{"compound": "AlNi2Mg", "space_group": "P4/mmm", "system": "+2.25% uniaxial strain along [110], other dimensions held", "method": "LDA", "theoretical E_gap [eV]": 0.00}
{"compound": "BaSrCa2Ge2", "space_group": "Pmn21", "system": "on the lattice of BaSrCa2Sn2", "method": "r2SCAN", "lowest Γ-point phonon frequency excluding acoustic modes (imaginary reported as negative) [cm^-1]": 44.90}
{"compound": "AlBN2", "space_group": "R3m", "method": "PBEsol", "remark": "without LO-TO splitting", "highest phonon wavenumber at q = 0 (without LO–TO splitting) [cm^-1]": 1024}
{"compound": "ZrS2", "space_group": "R-3m", "system": "+3% biaxial strain in the (0001) plane, other dimensions held", "method": "r2SCAN0", "theoretical E_gap [eV]": 2.68, "lab value": "unstrained ZrS2 (P-3m1): band gap 1.82 eV"}
{"compound": "AlTi2N MAX phase", "system": "-1% biaxial strain in the (0001) plane", "method": "optB86b-vdW", "cell volume per atom [Å3/atom]": 12.9}
{"compound": "ZnSrO2", "space_group": "Pnma", "method": "PBEsol", "static dielectric constant κ": 14.1}
{"compound": "ordered GaTe0.5S0.5", "space_group": "P6_3mc", "method": "rVV10", "cell volume per atom [Å3/atom]": 27.0}
{"compound": "VMg4O5", "space_group": "I4/m", "method": "WC", "remark": "not the ground state", "net magnetic moment μ [Bohr magnetons per atom]": 0.30}
{"compound": "SnPb3S4", "space_group": "C2/m", "method": "PBEsol", "lowest Γ-point phonon frequency excluding acoustic modes (imaginary reported as negative) [cm^-1]": 49.05}
{"compound": "InKCs2Cl4", "space_group": "P2/m", "method": "PET-OMAD-S (machine-learned potential)", "G_VRH [GPa]": 7.14, "E_VRH [GPa]": 18.57, "highest Γ-point phonon frequency of the simulation cell [cm^-1]": 141.8, "VRH Poisson's ratio": 0.301, "longitudinal sound speed in the polycrystalline material [km/s]": 2.760, "v_t (polycrystal) [km/s]": 1.472}
{"compound": "Al5P2AsSb2", "space_group": "I-4m2", "method": "HSE06", "cell volume per atom [Å3/atom]": 24.3}
{"compound": "AuCuPd2V6", "space_group": "Amm2", "method": "AM05", "mean density of states in a window of roughly ±0.4 eV centred on E_F [states/eV per atom]": 0.907}
{"compound": "cubic BAs", "system": "at 3 GPa", "method": "r2SCAN", "cell volume per atom [Å3/atom]": 13.4, "lab value": "BAs (F-43m) at ambient pressure: volume 13.63 Å³/atom (diffraction)"}
{"compound": "Ga5In3Se5S3", "space_group": "P3m1", "system": "at 1 GPa", "method": "HSE06+D3(BJ)", "cell volume per atom [Å3/atom]": 23.5}
{"compound": "Zn7MgS5Se3", "space_group": "P3m1", "method": "r2SCAN", "lowest Γ-point phonon frequency excluding acoustic modes (imaginary reported as negative) [cm^-1]": 28.43, "average lattice thermal conductivity at 300 K [W/mK]": 12.10, "300 K lattice thermal conductivity (LTC) transverse to the c axis [W/mK]": 13.54, "c-axis lattice thermal conductivity at 300 K [W/mK]": 9.231, "average κ_L at 300 K (isotopically pure) [W/mK]": 12.68}
{"compound": "CaNi3", "space_group": "R-3m", "method": "r2SCAN", "ΔE_f [eV per atom]": -0.03}
{"compound": "Ga2Cu2STe3", "space_group": "C2", "method": "PBEsol", "remark": "without LO-TO splitting", "highest phonon wavenumber at q = 0 (without LO–TO splitting) [cm^-1]": 304}
{"compound": "Cr2WNi9", "space_group": "P-3m1", "method": "LDA", "theoretical E_gap [eV]": 0.00}
{"compound": "In3Ni2", "space_group": "P-3m1", "system": "-0.8% uniaxial strain along [11-20]", "method": "MACE-MPA-0 (machine-learned potential)", "total energy per atom referenced to zero strain [meV/atom]": 0.391, "axial stress under uniaxial loading (tensile positive) [GPa]": -0.857}
{"compound": "Mo2TiCN2", "space_group": "I4mm", "method": "r2SCAN", "mean density of states in a window of roughly ±0.2 eV centred on E_F [states/eV per atom]": 0.347, "direction-averaged ω_p [eV]": 4.865, "free-carrier plasma energy in the ab plane [eV]": 5.824, "free-carrier plasma energy in the c direction [eV]": 1.778, "directionally averaged resistivity–mean free path product [10⁻¹⁶ Ω m²]": 11.54, "in-plane ρλ product [10⁻¹⁶ Ω m²]": 8.148}
{"compound": "SnAuW4C2", "space_group": "P-6m2", "method": "PET-OMAD-S (machine-learned potential)", "remark": "doubtful: the cell is unstable against strain in DFT", "C11 [GPa]": 290.7, "C12 [GPa]": 154.9, "C13 [GPa]": 175.4, "C33 [GPa]": 308.0, "C44 [GPa]": -0.25}
{"compound": "VS2", "space_group": "R-3m", "system": "-1.6% biaxial strain in the (0001) plane", "method": "rVV10", "mean density of states in a window of roughly ±0.2 eV centred on E_F [states/eV per atom]": 0.749, "mean Fermi velocity ⟨v_F⟩ [10⁵ m/s]": 3.010, "total energy per atom referenced to zero strain [meV/atom]": 9.229, "average of the two in-plane principal stresses (tension taken as positive) [GPa]": -3.059}
{"compound": "C5H3ClN2O2", "space_group": "P1", "system": "at 6 GPa", "method": "SevenNet-0+D3(BJ) (machine-learned potential)", "remark": "without LO-TO splitting", "highest phonon wavenumber at q = 0 (without LO–TO splitting) [cm^-1]": 3344}
{"compound": "AgNi3Mn2", "space_group": "P4/mmm", "method": "PET-OMat-S (machine-learned potential)", "lowest Γ-point phonon frequency excluding acoustic modes (imaginary reported as negative) [cm^-1]": 109.8}
{"compound": "Ta3Si4", "space_group": "I4/mmm", "method": "HISS+SOC", "theoretical E_gap [eV]": 0.00}
{"compound": "CoCaLiH6", "space_group": "F-43m", "method": "LDA", "G_VRH [GPa]": 33.63, "E_VRH [GPa]": 83.72, "C11 [GPa]": 105.1, "C12 [GPa]": 29.42, "C44 [GPa]": 31.08}
{"compound": "GaZnAuTi", "space_group": "Pmmm", "method": "SG4", "remark": "without LO-TO splitting", "highest phonon wavenumber at q = 0 (without LO–TO splitting) [cm^-1]": 271}
{"compound": "ordered Mo1.5W1.5Pt", "space_group": "R32", "method": "EAM (force field)", "lowest Γ-point phonon frequency excluding acoustic modes (imaginary reported as negative) [cm^-1]": 94.52}
{"compound": "Nb5TaAs2P4", "space_group": "Imm2", "system": "-2% biaxial strain in the (001) plane", "method": "r2SCAN", "lowest Γ-point phonon frequency excluding acoustic modes (imaginary reported as negative) [cm^-1]": 61.29}
{"compound": "BaN2", "space_group": "C2/c", "method": "BLYP", "cell volume per atom [Å3/atom]": 19.8, "lab value": "volume 18.39 Å³/atom (295 K, diffraction)"}
{"compound": "Ag2RbK3Sb2", "space_group": "Pm", "method": "HISS", "theoretical direct band gap [eV]": 2.010}
{"compound": "HfNbSi2C4", "space_group": "P3m1", "method": "r2SCAN", "mean density of states in a window of roughly ±0.2 eV centred on E_F [states/eV per atom]": 0.361}